compound & symmetry & system & method & result & measured \\
\hline
M'-TaYO$_{4}$ & #13 & Hf$_{Ta}$ & r2SCAN, against HSE06's band edges & acceptor transition level relative to the valence band maximum 1.19 eV; trap depth of the deepest defect level, relative to the nearest band edge 1.19 eV & - \\
LaRhAs & I41md & - & DFT (r2SCAN) & volume 22.0 Å^3/atom & volume 21.84 Å³/atom (diffraction) \\
rhombohedral GaSc$_{3}$O$_{6}$ & #148 & - & DD-RSH-CAM with spin-orbit coupling & theoretical band gap E$_{g}$ 7.82 eV & - \\
Gd2Co7-type Co$_{7}$La$_{2}$ & - & - & DFT (r2SCAN) & crystal density 8.25 g/cm3; decomposition energy ΔE$_{d}$ (compound minus competing phases) 91 meV/atom; cohesive energy 4.49 eV/atom; density of states at the Fermi energy 0.90 per eV per atom & - \\